ordered ZrS1.5Te0.5 (P3m1)
functional: vdW-DF-C09
D(E) averaged from about 0.2 eV below to about 0.2 eV above E_F: 0.217 states/eV per atom

La2CoTiO6 (Fm-3m)
functional: r²SCAN
remark: not the ground state
D(E) averaged from about 0.2 eV below to about 0.2 eV above E_F: 0.476 states/eV per atom
spin polarisation near the Fermi level: -100 %
highest spin moment of any atom: 2.664 Bohr magnetons
measured: La2CoTiO6 (P21/c): ordered moment = 2.88 μB (for Co, 1.5 K, neutron powder diffraction)

Hf2Si3C4Ge (R3m)
functional: r²SCAN
D(E) averaged from about 0.2 eV below to about 0.2 eV above E_F: 0.158 states/eV per atom

PtAgCu3 (R3m), biaxially strained by +2.4% in the (11-20) plane
functional: r²SCAN
D(E) averaged from about 0.2 eV below to about 0.2 eV above E_F: 0.316 states/eV per atom

Pb4As (I4/mmm), +1.5% shear strain between [100] and [001]
functional: GGA-PBE
D(E) averaged from about 0.2 eV below to about 0.2 eV above E_F: 0.489 states/eV per atom
strain-induced change in total energy: 0.400 meV atom⁻¹
τ_shear: 0.257 GPa

AlB2-type YB2, uniaxial strain ε = +0.75% along [1-100]
functional: GGA-PBE
D(E) averaged from about 0.2 eV below to about 0.2 eV above E_F: 0.313 states/eV per atom
Fermi velocity averaged over the Fermi surface: 6.145 10⁵ m/s

LiSbS2 (Pmmm), under 8 GPa pressure
functional: GGA-PBE
D(E) averaged from about 0.2 eV below to about 0.2 eV above E_F: 0.325 states/eV per atom
Fermi velocity averaged over the Fermi surface: 5.462 10⁵ m/s

HfW2MoN2 (P4mm)
functional: GGA-PBE
D(E) averaged from about 0.2 eV below to about 0.2 eV above E_F: 0.317 states/eV per atom

PtPdSi (Pm)
functional: r²SCAN
D(E) averaged from about 0.2 eV below to about 0.2 eV above E_F: 0.186 states/eV per atom

nickeline (NiAs)
functional: rVV10
D(E) averaged from about 0.2 eV below to about 0.2 eV above E_F: 0.590 states/eV per atom
Fermi velocity averaged over the Fermi surface: 5.353 10⁵ m/s

NaHMn2O5 (Cm)
functional: BLYP
remark: not the ground state
D(E) averaged from about 0.2 eV below to about 0.2 eV above E_F: 0.234 states/eV per atom
spin polarisation near the Fermi level: 33.70 %
highest spin moment of any atom: 2.833 Bohr magnetons

Rb2OsCl3Br3 (Fmm2), cell parameters taken from K2OsCl3Br3
functional: GGA-PBEsol
D(E) averaged from about 0.2 eV below to about 0.2 eV above E_F: 0.534 states/eV per atom
spin polarisation near the Fermi level: -97.83 %
highest spin moment of any atom: 1.292 Bohr magnetons

GaNbSe4 (P2/m), biaxially strained by +0.8% in the (100) plane
functional: PBE+D3(BJ)
D(E) averaged from about 0.2 eV below to about 0.2 eV above E_F: 0.357 states/eV per atom
strain-induced change in total energy: 0.836 meV atom⁻¹
mean in-plane normal stress in the tension-positive convention: 0.739 GPa

Cu, (001) plane strained biaxially by +1.6%, remaining dimensions unchanged
functional: GGA-PBE
D(E) averaged from about 0.2 eV below to about 0.2 eV above E_F: 0.311 states/eV per atom
Fermi velocity averaged over the Fermi surface: 10.79 10⁵ m/s
mean in-plane normal stress in the tension-positive convention: 4.248 GPa

LaYP2 (P4/mmm)
functional: DFT-LDA
D(E) averaged from about 0.2 eV below to about 0.2 eV above E_F: 0.111 states/eV per atom
Hill shear modulus: 56.32 GPa
E_Hill: 139.4 GPa
C11: 158.2 GPa
C12: 79.14 GPa
C13: 27.08 GPa

WMoN2 (Pmm2), -3.6% uniaxial strain along [001], other dimensions held
functional: GGA-PBEsol
D(E) averaged from about 0.2 eV below to about 0.2 eV above E_F: 0.486 states/eV per atom
Fermi velocity averaged over the Fermi surface: 5.810 10⁵ m/s
strain-induced change in total energy: 28.61 meV atom⁻¹
σ_uniaxial (tensile > 0): -26.01 GPa

ordered In0.5Ga0.5 (Aem2)
functional: r2SCAN+D3(BJ)
D(E) averaged from about 0.2 eV below to about 0.2 eV above E_F: 0.208 states/eV per atom

Pt3IrAl4 (R3), uniaxial strain ε = -1% along [0001]
functional: revPBE
D(E) averaged from about 0.2 eV below to about 0.2 eV above E_F: 0.439 states/eV per atom

RuRhNi (I4mm)
functional: GGA-PBEsol
D(E) averaged from about 0.2 eV below to about 0.2 eV above E_F: 1.349 states/eV per atom
Fermi velocity averaged over the Fermi surface: 3.455 10⁵ m/s
Drude plasma energy ħω_p averaged over directions: 6.622 eV
ħω_p,ab: 6.971 eV
bare c-axis plasma frequency ω_p,c: 5.865 eV
directionally averaged resistivity–mean free path product: 4.965 10⁻¹⁶ Ω m²

Pd2Au (Cmcm)
functional: optB88-vdW
D(E) averaged from about 0.2 eV below to about 0.2 eV above E_F: 1.239 states/eV per atom

ZrN (P63/mmc), uniaxial strain ε = -0.5% along [0001]
functional: r²SCAN
D(E) averaged from about 0.2 eV below to about 0.2 eV above E_F: 0.256 states/eV per atom
strain-induced change in total energy: 0.474 meV atom⁻¹
σ_uniaxial (tensile > 0): -2.521 GPa

Ir2FeSn (Fm-3m)
functional: LDA (VWN)
D(E) averaged from about 0.2 eV below to about 0.2 eV above E_F: 1.520 states/eV per atom
Fermi velocity averaged over the Fermi surface: 1.705 10⁵ m/s
spin polarisation near the Fermi level: -70.35 %
highest spin moment of any atom: 2.917 Bohr magnetons

BaSrRu2O6 (Amm2), +2.4% biaxial strain in the (001) plane, other dimensions held
functional: GGA-PBEsol
D(E) averaged from about 0.2 eV below to about 0.2 eV above E_F: 0.646 states/eV per atom
strain-induced change in total energy: 17.70 meV atom⁻¹
mean in-plane normal stress in the tension-positive convention: 9.472 GPa

TiNb2Mo5 (Cm)
functional: DFT-LDA
D(E) averaged from about 0.2 eV below to about 0.2 eV above E_F: 0.676 states/eV per atom

NbW (P4/nmm)
functional: GGA-PBE
D(E) averaged from about 0.2 eV below to about 0.2 eV above E_F: 0.656 states/eV per atom

TaRu2Al (P4/mmm), applied [100]–[001] shear of +1.8%
functional: vdW-DF-C09
D(E) averaged from about 0.2 eV below to about 0.2 eV above E_F: 0.232 states/eV per atom
Fermi velocity averaged over the Fermi surface: 4.649 10⁵ m/s
strain-induced change in total energy: 1.736 meV atom⁻¹
τ_shear: 2.081 GPa

Zr2Nb2WC5 (R-3m)
functional: GGA-PBEsol
D(E) averaged from about 0.2 eV below to about 0.2 eV above E_F: 0.309 states/eV per atom

VW3CN3 (P3m1)
functional: DFT-LDA
D(E) averaged from about 0.2 eV below to about 0.2 eV above E_F: 0.434 states/eV per atom

MoGa4 (Immm), under 8 GPa pressure
functional: AM05
remark: doubtful
D(E) averaged from about 0.2 eV below to about 0.2 eV above E_F: 0.192 states/eV per atom

PbOS (P4/nmm), on the lattice of MoOS
functional: PBE+D3(BJ)
D(E) averaged from about 0.2 eV below to about 0.2 eV above E_F: 0.526 states/eV per atom

CaAlMn2Bi4 (Pmm2)
functional: DFT-LDA
remark: doubtful
D(E) averaged from about 0.2 eV below to about 0.2 eV above E_F: 0.719 states/eV per atom

Ba2ZrNbO6 (P4/mmm), -1.5% uniaxial strain along [001]
functional: revPBE
D(E) averaged from about 0.2 eV below to about 0.2 eV above E_F: 0.231 states/eV per atom
strain-induced change in total energy: 2.644 meV atom⁻¹
σ_uniaxial (tensile > 0): -3.801 GPa